Calculations on bismuth bromide (space group R$\bar{3}$, No. 148) with r²SCAN+rVV10 yield a net magnetic moment μ of 0.00 μ_B/atom. Calculations on GaF3 (space group R-3c) with r²SCAN yield a volume per atom of 11.5 Å³ per atom. As measured, it has a volume of 11.77 Å³/atom (293 K, diffraction). Calculations on Li$_2$CeMoN$_4$ (lithium cerium molybdenum nitride) (space group I$\bar{4}$2m, No. 121) with r²SCAN yield a ν$_{NQR}$(⁷Li) of 0.119 MHz and a ⁷Li QCC of 0.237 MHz. With Boltzmann equation in PET-OMat (on a structure that the potential relaxed and DFT didn't), we obtain for iron diphosphide (space group Pnnm, No. 58) (temperature: 300, grain: 50) a MLIP-BTE mean free path Λ$_{50}$ at 50% thermal conductivity accumulation at 300 K of 59.6 nm and a κ$_l$,avg (grain size 50 nm, 300 K, MLIP-BTE) of 29.4 W/(m K). Calculations on pyrite-type zinc diselenide with HSE yield a computed minimum vertical gap between the valence and conduction bands of 2.00 eV. With r²SCAN, we obtain for lithium thulium oxide (space group Pnma, No. 62) a static dielectric constant κ of 13.5. Calculations on TlAlO2 (space group Fd-3m) with r²SCAN yield a hole effective mass in the heaviest direction of 2.16 m_e, a splitting between the top two valence bands at the VBM of 0.70 eV, a minimum interband spacing to the next-higher band over near-edge electron states of 0.92 eV, a smallest energy separation to the next band among states near the valence band maximum of 0.00 eV, an energy separation between the CBM and the opposite-spin conduction band edge of 0.00 eV and an absolute VBM offset between spin channels of 0.00 eV. With r²SCAN+rVV10, we obtain for AgCsSi$_2$Cl$_6$ (space group Fm$\bar{3}$m, No. 225) a volume per atom of 25.1 Å³ per atom. Calculations on LuMo6Se8 (space group R-3) with r²SCAN yield a spectral width of the hyperbolic region of 0.00 eV, a chroma C* of 4, a CIELAB L* of 73, a colour coordinate a* of 2, a CIELAB b* of 3 and a lowest of the three principal plasma energies of 0.84 eV. Calculations on Nb$_2$Ga$_7$C (niobium gallium carbide) (space group R$\bar{3}$m, No. 166) with GGA-PBEsol yield a net magnetic moment μ of 0.00 μ_B/atom. With r²SCAN, we obtain for the Rh-In compound RhIn$_3$ (space group P4$_2$/mnm, No. 136) a mass per unit volume of 8.37 g/cm³, an energy relative to competing phases of -47 meV per atom, a cohesive energy E$_c$ of 3.55 eV/atom and a Fermi-level density of states of 0.19 per eV per atom. With r²SCAN, for the best-conducting or the mean polarisation, we obtain for Ni$_3$GaAl$_4$Si (nickel gallium aluminum silicide) (space group P3m1, No. 156) a lowest plasmon energy (best-conducting or mean polarization) of 17.20 eV.